Computed values

EuGa2S2Se2 [Pm, No. 6], +3% (001) biaxial strain by DFT (PBE) -> distance from Se to its farthest first-shell neighbor 2.483 Å, strain perpendicular to the (001) plane -1.378 %
HfSiGeO6 [P2, No. 3] by DFT-LDA (remark: doubtful) -> direction-averaged hole mass mh (harmonic mean) 2.488 m_0
gamma-P3N5 by DFT-LDA -> unit-cell parameter a 2.610 Å, cell parameter along the b axis 12.80 Å, cell length c 4.357 Å, calculated density 3.717 g/cm^3, mean NN distance 1.659 Å, shortest N–neighbor distance in the first coordination shell 1.575 Å [lab value: a = 2.613 Å (powder XRD, on the paper's own axes), density = 3.65 g/cm³ (γ)]
rocksalt MgS, +3% (001) biaxial strain by GW (G0W0@PBE) -> theoretical minimum vertical band gap 4.627 eV
PbSiCl6 [C2] by MACE-MPA-0+D3(BJ) (machine-learned potential) -> volume per atom 29 A^3/atom
K2BiSbS4 [C2/m, No. 12] by PET-OMat-S (machine-learned potential) -> GH 22.89 GPa, Hill-averaged Young's modulus 57.32 GPa, Poisson's ratio (Hill) 0.252, polycrystalline longitudinal sound velocity 4.106 km/s, vt (polycrystal) 2.363 km/s, ΘD (elastic) 259.8 K
cubic SrTiO3 by DFT-LDA (remark: doubtful) -> lowest ω_opt(Γ) (< 0 if imaginary) 64.98 cm-1
MgHg3S2Se2 [P3m1, No. 156] by PET-OMAD-S (machine-learned potential) -> formation enthalpy -0.4 eV per atom